{"formula": "Cd3Hg2SeTe4", "sg": "R3m", "xc": "PET-OMAD-S (machine-learned potential)", "average volume per atom [Å3/atom]": 33.2}
{"formula": "covellite CuS", "sg": "P63/mmc", "case": "P substituting for S (4-fold site), 16.7% P", "xc": "PBEsol", "density of states within about 0.4 eV of the Fermi energy [states/eV per atom]": 0.326}
{"formula": "NiAu₄Ag", "sg": "P4/mmm", "case": "(1 1 0) face, 8.1 Å thick", "xc": "HSE06", "theoretical band gap [eV]": 0.00}
{"formula": "enargite (Cu₃AsS₄)", "case": "Ga_{Cu} (site 1 of 2), 1-in-12 replacement", "xc": "r2SCAN", "theoretical largest energy gap near the Fermi level [eV]": 0.902, "theoretical electronic gap between occupied and empty levels [eV]": 0.000, "experiment": "undoped Cu3AsS4 (Pmn21): band gap 1.24 eV"}
{"formula": "rutile WO2", "sg": "P42/mnm", "xc": "PBEsol", "remark": "doubtful", "density of states within about 0.2 eV of the Fermi energy [states/eV per atom]": 0.252}
{"formula": "Ti3Cu4", "sg": "I4/mmm", "case": "W substituting for Ti (10-fold site), 1 in 15", "xc": "r2SCAN", "density of states within about 0.4 eV of the Fermi energy [states/eV per atom]": 0.471, "spin polarisation in the vicinity of the Fermi level [%]": 0.89, "maximum spin magnetic moment on a single atom [μ_B]": 0.272}
{"formula": "MnCoPt₂Ni₂", "sg": "P2/m", "xc": "r2SCAN", "average volume per atom [Å3/atom]": 12.9}
{"formula": "CaYPd₅Si₂", "sg": "P4/mmm", "case": "Sc_{Y}, 1-in-4 replacement", "xc": "r2SCAN", "lattice parameter a [Å]": 4.144, "c lattice constant [Å]": 8.882, "avg. dopant–NN distance (16 neighbors) [Å]": 3.128, "relative change in volume per atom [%]": -0.781}
{"formula": "BaPd₂PSb", "sg": "I4/mmm", "case": "neutral V_{Ba}, relative to the pure elements, supercell of 30 atoms", "xc": "OFR2", "remark": "doubtful: it includes the strain energy of another functional's geometry", "formation enthalpy [eV]": 4.47}
{"formula": "SrMgInAl₂", "sg": "Imm2", "case": "neutral Mg_{Al} (8-fold site), relative to the pure elements, supercell of 25 atoms", "xc": "SevenNet-l3i5 (machine-learned potential)", "formation enthalpy [eV]": 0.20}
{"formula": "fluorite-type PtSn₂", "case": "(1 1 0) face, 4.6 Å thick", "xc": "r2SCAN", "mean nearest-neighbor separation [Å]": 2.695, "film thickness (nucleus to nucleus) [Å]": 2.435, "minimum nearest-neighbour distance [Å]": 2.695}
{"formula": "Sr₂Ag₄SnGe₃", "sg": "P4̄m2", "case": "neutral Ge_{Ag} (site 3 of 3), relative to the pure elements, supercell of 30 atoms", "xc": "rev-vdW-DF2", "remark": "doubtful: it includes the strain energy of another functional's geometry", "formation enthalpy [eV]": 0.10}